At the r²SCAN with spin-orbit coupling, by independent particles and with the shift to HSE06's gap, at 589 nm level, B1 NaI (structure relaxed with r2SCAN+rVV10) shows a refractive index (RI) of 1.90 and an optical birefringence of 0.000. In experiments on it, the refractive index is 1.7745 (at 589 nm, 298 K).
According to LDA, Nb$_{4}$Ba$_{5}$O$_{15}$ (P-3m1, No. 164) (remark: of the electrons alone, at long wavelengths) has a refractive index (RI) of 2.28 and an optical birefringence of 0.132.
According to B3LYP, CdCl2-type CoCl$_{2}$ (R-3m, No. 166) (remark: it relaxed far from the starting structure; of the electrons alone, at long wavelengths) has a refractive index (RI) of 1.59 and an optical birefringence of 0.329. In the lab, it shows a refractive index of 1.51 (at 630 nm).
According to revPBE, zinc-blende AlAs (F-43m, No. 216) (remark: of the electrons alone, at long wavelengths) has a refractive index (RI) of 3.07 and an optical birefringence of 0.000. Experiment gives AlAs (F-43m) a refractive index of 3.2 (300 K).
At the revPBE level, zinc-blende CdTe (F-43m) (remark: of the electrons alone, at long wavelengths) shows a refractive index (RI) of 2.98 and an optical birefringence of 0.000. Experiment gives it a refractive index of 2.74 (at 1550 nm).
At the BLYP level, BiMnO3 (C2/c) (remark: of the electrons alone, at long wavelengths) shows a refractive index (RI) of 2.95 and an optical birefringence of 0.199.
According to PBE0, 1:2 ordered perovskite Ta$_{2}$MgBa$_{3}$O$_{9}$ (remark: of the electrons alone, at long wavelengths) has a refractive index (RI) of 2.01 and an optical birefringence of 0.0210.
According to PBE+D3, DyFeO3 (Pnma) (remark: of the electrons alone, at long wavelengths) has a refractive index (RI) of 3.51 and an optical birefringence of 0.239. Experimentally, it has a size of the birefringence of 0.034 (orthorhombic perovskite, at 633 nm).
At the HSE06+D3 level, NbGdBa$_{2}$O$_{6}$ double perovskite (I4/m, No. 87) (remark: of the electrons alone, at long wavelengths) shows a refractive index (RI) of 2.07 and an optical birefringence of 0.0196.
According to B3LYP, CsCl-type CsI (Pm-3m) (remark: of the electrons alone, at long wavelengths) has a refractive index (RI) of 1.69 and an optical birefringence of 0.000. In the lab, CsI (Pm-3m) shows a refractive index of 1.79 (emission peak 550 nm).
According to r2SCAN, alpha-CuN$_{3}$ (crystal structure from r2SCAN with D4 dispersion) (remark: of the electrons alone, at long wavelengths) has a refractive index (RI) of 2.51 and an optical birefringence of 0.975.
According to HSE06, grossular (Al$_{2}$Ca$_{3}$Si$_{3}$O$_{12}$) (remark: of the electrons alone, at long wavelengths) has a refractive index (RI) of 1.72 and an optical birefringence of 0.000. As measured, it has a refractive index of 1.734 (at 589 nm).
According to RPBE, copper metaborate CuB2O4 (remark: of the electrons alone, at long wavelengths) has a refractive index (RI) of 2.24 and an optical birefringence of 0.175. When CuB2O4 (I-42d) is measured, the refractive index is 1.75 (at 589 nm) and the size of the birefringence is 0.0031 (at 800 nm, 293 K, static birefringence at the 1.55 eV probe energy).
At the BLYP level, In$_{2}$CdS$_{4}$ (Fd-3m, No. 227) (remark: of the electrons alone, at long wavelengths) shows a refractive index (RI) of 2.80 and an optical birefringence of 0.000. As measured, it has a refractive index of 2.55.
According to HSEsol, Mo$_{10}$Ag$_{6}$O$_{33}$ (P-1, No. 2) (remark: it relaxed far from the starting structure; of the electrons alone, at long wavelengths) has a refractive index (RI) of 2.06 and an optical birefringence of 0.188.
According to r²SCAN with independent particles and HSE06's gap, at 589 nm, scheelite SrWO4 (I41/a) (on the r2SCAN structure) has a refractive index (RI) of 1.94 and an optical birefringence of 0.0322. In experiments on it, the refractive index is 1.8618 (at 589 nm, in the basal plane).